According to r2SCAN, Nb2Cr2CN in P4mm (-3% [100] uniaxial strain) has a calculated energy gap of 0.00 eV. According to PBEsol, cadmium zinc tungsten oxide (CdZnW2O8) in P2 ((010)-plane biaxial strain: -1.5%) has a lattice parameter along the a axis of 4.765 Å, a b-axis lattice constant of 5.953 Å, a lattice parameter c of 4.929 Å, a ρ of 7.998 g cm⁻³, a nearest-neighbor distance averaged over all atoms of 1.889 Å and a minimum first-shell distance around Zn of 2.034 Å. At the PBE0 level, ScInN2 in P3m1 (on the lattice of ScGaN2) shows a calculated energy gap of 3.75 eV. According to PBEsol, TaNbRu2 in P4/mmm (+0.8% biaxial strain in the (001) plane) has an atomic volume of 15.6 A^3/atom. Experimentally, unstrained ZnS (F-43m) has a volume of 19.84 Å³/atom (diffraction). At the CHGNet 0.3.0 (machine-learned potential) level, zinc-blende ZnS in F-43m ((001)-plane biaxial strain: +0.5%) shows an atomic volume of 20.3 A^3/atom. Experiment gives CuInO2 (R-3m) at ambient pressure a volume of 13.60 Å³/atom (diffraction). At the PET-OMat-S (machine-learned potential) level, copper indium oxide (CuInO2) in P4mm (at 16 GPa) shows an atomic volume of 11.0 A^3/atom. Measurements on Si3N4 (amorphous) find an electron mass of 0.5 m_e (film, approximate value). According to PBEsol, γ-Si3N4 in Fd-3m ((001)-plane biaxial strain: -0.75%) has an effective mass of electrons of 0.38 m0. According to PBEsol, the Fe-Co-Pd compound FeCoPd in Imm2 has a ρ of 9.957 g cm⁻³ and a nearest-neighbor distance averaged over all atoms of 2.515 Å. At the PBE level, gold tin antimonide (AuSn8Sb) in C222 ((001)-plane biaxial strain: +1.5%, cell clamped out of plane) shows a calculated energy gap of 0.00 eV. At the r2SCAN+rVV10 level, cobalt hafnium zirconium silicide (Co4HfZrSi4) in P4/mmm (+3.6% [110] uniaxial strain) shows an electronic DOS in a window of about ±0.2 eV centered on the Fermi energy of 0.571 states/eV per atom. At the r2SCAN level, ZnGa2GeO6 in P-6m2 shows an atomic volume of 10.8 A^3/atom. At the RPBE level, Mg3F2Br4 in I4/mmm ((001)-plane biaxial strain: +2.4%, cell clamped out of plane) shows an effective mass of electrons of 0.38 m0. At the PBEsol level, ordered In0.5Al0.5Sb in P-4m2 ((110)-plane biaxial strain: +2%) (remark: doubtful: the gap is so narrow that the bands may be inverted) shows an effective mass of electrons of 0.03 m0. According to r2SCAN, strontium manganese fluoride (SrMn2F10) in Pc has a highest spin magnetic moment among all atomic sites of 2.770 μ_B. At the PBE+D3 level, SnNCl in P3m1 (-3% [1-100] uniaxial strain) shows a strain energy of 7.004 meV/atom and a longitudinal stress in uniaxial tension (+) or compression (−) of -3.878 GPa. According to SevenNet-0 (machine-learned potential), magnesium cadmium copper oxide (Mg3CdCu4O8) in Amm2 has a G_VRH of 38.07 GPa, a Hill Young's modulus EH of 100.3 GPa, a Poisson's ratio (Hill) of 0.318, a longitudinal sound speed in the polycrystalline material of 5.316 km s⁻¹, an isotropic aggregate VS of 2.747 km s⁻¹ and a Debye characteristic temperature from elastic data of 403.6 K.